DFT results

With HSE06+D3, we obtain for Hg₂P₂Se₆ (C2/c) a calculated smallest direct gap of 1.94 eV, a mass density of 6.37 g/cm3 and a formation energy ΔE_cp relative to the most competing phases of -36 meV/atom. Experiment gives Hg2P2Se6 (C2/c) a density of 6.2 g/cm³ (monoclinic, calculated from X-ray cell).
Calculations on BiCsTl₂ (Fm-3m) with PBE yield a mean atomic volume of 37.9 Å³/atom.
With PBE, we obtain for CaIr2B2 (I4/mmm) a total magnetic moment per atom of 0.00 μB/atom.
With r²SCAN, we obtain for LiCr2VO6 (R3) a mean atomic volume of 9.5 Å³/atom.
With r²SCAN, we obtain for O₆Rh₂Y (P-31m) a mean atomic volume of 12.2 Å³/atom.
With r²SCAN, we obtain for Na₂TiF₆ (sodium hexafluorotitanate) (P321) a mean atomic volume of 13.7 Å³/atom. In experiments on Na2TiF6 (P-3m1), the volume is 13.93 Å³/atom (diffraction).
Calculations on BaMnBiH (R-3m) with r2SCAN+rVV10 yield a mass density of 6.02 g/cm3, a formation energy ΔE_cp relative to the most competing phases of 114 meV/atom and a cohesion energy of 3.15 eV per atom.
With r2SCAN+U, we obtain for LiMn(CO3)2 (P-1) (element: Li) a mean binding energy of lithium in the interstices of 3.43 eV per atom, an average lithium insertion voltage of 3.43 V, a volumetric strain ΔV/V_0 due to filling with Li of 16.9 % and an energy of the Li-filled structure relative to competing phases of 16 meV/atom.